Crystal	Space group	Case	measured	Theory	Remark	Result
ScSe	P63/mmc	-	-	PBEsol	-	modulus of rigidity (G) 42 GPa; Young's modulus 109 GPa
Co2 Mn3 Ni1	No. 164	-	-	r2SCAN	-	modulus of rigidity (G) 102 GPa; Young's modulus 260 GPa
Ag2 O2 Zn1	No. 15	-	-	strained cells' stresses (r²SCAN)	-	longitudinal elastic stiffness given to AMSET 88 GPa
divanadium pentoxide	No. 129	-	V2O5 (orthorhombic layered (Pmmn)): optical gap 2.38 eV (optical reflectance)	HSE06	-	theoretical E$_{gap}$ 2.58 eV
Ca2Se7O16	P1	-	-	HSE06	-	theoretical E$_{gap}$ 4.66 eV
O12 Sr4 Ta3 Ti1	No. 229	-	-	r²SCAN, for the best-conducting or the mean polarisation	-	lowest plasmon energy (best-conducting or mean polarization) 2.05 eV
Li2PdSi	P63/mmc	-	-	r2SCAN	-	atomic volume 15.6 Å³ per atom
S2 Tm3	No. 166	-	-	r2SCAN	4f levels left out	theoretical E$_{gap}$ 0.00 eV
Ni2 Sb2 Sc1 Y1	No. 115	temperature: 300	-	Boltzmann equation in the hybrid HSE06	-	average lattice thermal conductivity at 300 K (HSE06) 8.7 W/(m K); smallest eigenvalue of κ$_{lat}$ (HSE06, phonon BTE, T = 300 K) 7.71 W/(m K); κ$_{L}$ anisotropy (max/min) at 300 K from the HSE06 phonon BTE 1.20; average phonon linewidth-to-frequency ratio at 300 K from the Boltzmann transport equation with HSE06 0.57 %; off-diagonal share of the lattice thermal conductivity at 300 K in an HSE06 BTE calculation 0.99 %
B6 Mg1 Sc2	No. 191	spin-orbit: if heavy	-	phonons alone in r²SCAN, at 300 K	-	phonon contribution to the electrical resistivity at 300 K 13.68 μΩ cm; electronic mean free path ℓ at T = 300 K from r²SCAN, with any spin–orbit coupling correction included 14.1 nm
tetragonal beta-bismuth sesquioxide	-	-	Bi2O3 (β (tetragonal)): Young's modulus 90 GPa (490 nm film on fused quartz, (021) oriented, nanoindentation)	r²SCAN+rVV10	-	modulus of rigidity (G) 34 GPa; Young's modulus 80 GPa
Cd1 Cs4 In2 Si20	No. 131	temperature: 300	-	Boltzmann equation in r²SCAN	-	mean phonon thermal conductivity at 300 K calculated with the r2SCAN functional 5.2 W/(m K); 300 K lattice thermal conductivity (LTC) in the lowest-κ direction from r2SCAN Boltzmann transport calculations 5.14 W/(m K); max/min LTC anisotropy at 300 K (DFT-r2SCAN + BTE) 1.04; mean phonon Γ/ω at 300 K (r2SCAN BTE) 0.49 %; r2SCAN BTE coherent share of κ$_{lat}$ at 300 K 3.27 %
Cd2 Si1 Te4	No. 82	-	-	r2SCAN	-	electronic dielectric permittivity ε$_{el}$ (r2SCAN meta-GGA) 8.50
Ca2 F2 O2	No. 164	-	-	r²SCAN+rVV10	-	atomic volume 13.5 Å³ per atom
Bi1 Pd1 Pr4 Se3	No. 38	-	-	r²SCAN+rVV10, from the optical spectrum	-	Drude plasma frequency 3.18 eV
Co1 O4 Ta1	No. 109	non-spin-polarized	-	r²SCAN+U	-	ΔE$_{f}$ -2.30 eV/atom
H5 Mg4 Pt3	No. 107	-	-	r2SCAN	-	calculated density 8.48 g/cc; formation energy ΔE$_{cp}$ relative to the most competing phases 28 meV atom⁻¹; atomisation energy per atom 3.52 eV/atom; electronic DOS g(E$_{F}$) 0.15 per eV per atom
Zn2AuInSn2Te8	P-4	-	-	r²SCAN+rVV10	-	modulus of rigidity (G) 17 GPa; Young's modulus 42 GPa
lead(II) tellurite	No. 76	temperature: 300	-	Boltzmann equation in r²SCAN	-	mean phonon thermal conductivity at 300 K calculated with the r2SCAN functional 0.77 W/(m K); 300 K lattice thermal conductivity (LTC) in the lowest-κ direction from r2SCAN Boltzmann transport calculations 0.70 W/(m K); max/min LTC anisotropy at 300 K (DFT-r2SCAN + BTE) 1.17; mean phonon Γ/ω at 300 K (r2SCAN BTE) 7.02 %; r2SCAN BTE coherent share of κ$_{lat}$ at 300 K 42.30 %
As1 Cu1 S1	No. 44	-	-	HSE06	-	theoretical E$_{gap}$ 0.54 eV
Ga1 Ge1 N3 Zn1 (130)	No. 20	-	-	r2SCAN	-	surface energy 1.96 J/m^2
YBO3	R-3c	-	-	PBEsol	-	modulus of rigidity (G) 57 GPa; Young's modulus 150 GPa
Li3 Na4 Se1 (105)	No. 129	-	-	r2SCAN	perhaps lowered by a distortion	surface energy 0.25 J/m^2
orthorhombic perovskite sodium metatantalate	No. 62	-	formation enthalpy -1378 kJ/mol, or -2.856 eV/atom (orthorhombic perovskite, powder, 298 K, oxide melt solution calorimetry with thermochemical cycle)	r2SCAN	-	ΔE$_{f}$ -2.90 eV/atom
Al1 As4 Cu1 Si2	No. 7	-	-	r2SCAN	-	calculated density 4.40 g/cc; formation energy ΔE$_{cp}$ relative to the most competing phases 11 meV atom⁻¹; atomisation energy per atom 3.77 eV/atom
WP	P-6m2	-	WP (Pnma): band gap 0 eV (a metal, no gap)	r2SCAN	-	theoretical E$_{gap}$ 0.00 eV
Ca3 O1 Zn1	No. 221	-	-	r2SCAN	-	calculated density 3.02 g/cc; formation energy ΔE$_{cp}$ relative to the most competing phases 55 meV atom⁻¹; atomisation energy per atom 3.45 eV/atom; electronic DOS g(E$_{F}$) 0.52 per eV per atom
tricopper germanide	No. 194	-	-	r2SCAN	-	modulus of rigidity (G) 51 GPa; Young's modulus 137 GPa
cadmium difluoride	No. 136	-	CdF2 (Fm-3m): volume 13.03 Å³/atom (diffraction)	r2SCAN	-	atomic volume 15.3 Å³ per atom
LiZr2RhIrCuSn2	P3m1	-	-	r²SCAN+rVV10	-	net spin moment 0.00 μ_B/atom
MnPd2	Immm	-	-	r2SCAN	-	calculated density 9.97 g/cc; formation energy ΔE$_{cp}$ relative to the most competing phases 47 meV atom⁻¹; atomisation energy per atom 4.22 eV/atom; electronic DOS g(E$_{F}$) 0.38 per eV per atom
S9 Sb8 Se3	No. 2	-	-	r²SCAN+rVV10	-	modulus of rigidity (G) 16 GPa; Young's modulus 41 GPa